Simulation summary

[optB88-vdW] cubic ferrous disulfide: spin moment of Fe = 0.00 μB
[PBE+U] beta-tungsten oxide (W10O29): magnetic moment = 0.0 μB per atom
[r²SCANh] cubic tricopper nitride: calculated band gap = 0.8 eV; vs measured: band gap = 1.75 eV
[DFT-LDA] tephroite (dimanganese silicate): isotropic shear modulus = 46.3 GPa, isotropic Young's modulus = 125 GPa, isotropic Poisson's ratio = 0.347, elastic constant C11 = 165 GPa, elastic constant C12 = 97.5 GPa, elastic constant C13 = 95.7 GPa; vs measured: shear modulus = 54.6 GPa (ultrasonic resonance), Poisson's ratio = 0.315 (300 K, isotropic, derived from measured elastic moduli)
[r²SCAN+D3] MgCr2O4 in Cmcm: spin moment of Cr = 2.33 μB; vs measured: MgCr2O4 (phase not stated): ordered moment = 2.63 μB (for Cr, 4.2 K)
[HSE06 hybrid DFT] spinel cobalt(II) chromite, on the r2SCAN+rVV10 structure (remark: on the structure from r²SCAN+rVV10, of the electrons alone, at long wavelengths): refractive index = 2.18, birefringence = 0.000
[GGA-PBEsol] Laves phase CsBi2 in Fd-3m, no. 227: volume = 37 Å³ per atom
[GGA-PBEsol] perovskite potassium zinc trifluoride: bulk modulus = 80 GPa; vs measured: bulk modulus = 79.97 GPa (perovskite, 295 K, adiabatic, ultrasonic pulse)
[PBE+D3] BiMn2O5 in Pbam (remark: in its own antiferromagnetic order): magnetic moment = 0.0 μB per atom
[optB86b-vdW] wurtz-stannite AgCd2GaS4: volume = 23 Å³ per atom; vs measured: volume = 23.30 Å³/atom (293 K, diffraction)
[r²SCAN+D4] 3R-copper indium oxide (remark: the highest polar mode's): TO phonon at Γ = 623 cm⁻¹
[vdW-DF3-opt2] C-type scandium sesquioxide: formation energy = -3.8 eV per atom; vs measured: formation enthalpy = -455.6 kcal/mol (298 K)
[HISS] tetragonal barium metatitanate, on the r2SCAN structure: calculated least direct gap = 4.50 eV; vs measured: smallest direct gap = 3.13 eV (tetragonal, single crystal, 298 K, from k^2 extrapolation, optical absorption edge)
[vdW-DF2] K3GdF6 in P2_1/c, no. 14: magnetic moment = 0.7 μB per atom
[BLYP] LiFePO4 in Pnma: static dielectric constant = 12
[r²SCANh] schafarzikite (FeSb2O4) (remark: in its own antiferromagnetic order): magnetic moment = 0.0 μB per atom
[r2SCAN meta-GGA] corundum-type Mg4Nb2O9, on the r2SCAN+D4 structure (remark: of the electrons alone, at long wavelengths): refractive index = 1.95, birefringence = 0.0202
[optB86b-vdW] LaIr3 in R-3m, no. 166: lattice constant a = 5.378 Å, lattice constant c = 26.551 Å; vs measured: a = 5.32, c = 26.34 Å (rhombohedral PuNi3 type, hexagonal setting, diffraction)
[PET-MAD (a learned potential that was trained on r²SCAN), at its own relaxed structure and not DFT's] zinc blende aluminium arsenide: volume = 23 Å³ per atom; vs measured: volume = 22.67 Å³/atom (diffraction)
[r²SCAN+rVV10] geikielite (MgTiO3) in R-3: cohesive energy = 6.35 eV per atom
[r²SCAN+rVV10] β-iron monoboride in Pnma, no. 62: spin moment of Fe = 2.17 μB; vs measured: ordered moment = 1.1 μB (for Fe, 4 K, magnetisation)
[r²SCAN+D3] cubic yttrium sesquioxide in Ia-3, no. 206: elastic constant C33 = 225 GPa, elastic constant C44 = 75.1 GPa, elastic constant C66 = 75.1 GPa; vs measured: C44 = 67 GPa (cubic, single crystal, 298 K)
[HSE06+D3] tetragonal rubidium dihydrogen orthophosphate: lattice constant a = 7.487 Å, lattice constant c = 7.214 Å; vs measured: a = 7.607, c = 7.299 Å (neutron diffraction)
[BEEF-vdW] Mn3B4 in Immm, no. 71: magnetic moment = 0.3 μB per atom
[HSE06 hybrid DFT] rock-salt LiBr in Fm-3m: volume = 21 Å³ per atom; vs measured: volume = 20.81 Å³/atom (diffraction)
[vdW-DF3-opt2] hexagonal Sc3In in P6_3/mmc, no. 194: formation energy = -0.3 eV per atom
[r²SCANh] yttrium dialuminide (YAl2) in Fd-3m, no. 227: bulk modulus = 87 GPa; vs measured: bulk modulus = 80 GPa
[DFT-LDA] nickel orthovanadate (Ni3V2O8) in Cmce, no. 64: volume = 10 Å³ per atom; vs measured: volume = 10.70 Å³/atom (299 K, diffraction)
[MS2] Ba6Al4(B6O13)(B6O14)(BO3)2 in P-1: lattice constant a = 7.018 Å, lattice constant b = 13.927 Å, lattice constant c = 14.728 Å, cell angle α = 86.70 degrees, cell angle β = 88.99 degrees, cell angle γ = 83.64 degrees
[SCAN] Cd12Ge17B8O58 in P-4: volume = 11 Å³ per atom; vs measured: volume = 11.02 Å³/atom (293 K, diffraction)
[rVV10] L10 titanium monoaluminide: isotropic shear modulus = 70.9 GPa, isotropic Young's modulus = 177 GPa, isotropic Poisson's ratio = 0.248, elastic constant C11 = 208 GPa, elastic constant C12 = 57.6 GPa, elastic constant C13 = 88.1 GPa; vs measured: TiAl (γ, P4/mmm): shear modulus = 70.1 GPa, Young's modulus = 175 GPa, Poisson's ratio = 0.238
[HSE06 hybrid DFT] SiI4 in Pa-3: calculated least direct gap = 4.01 eV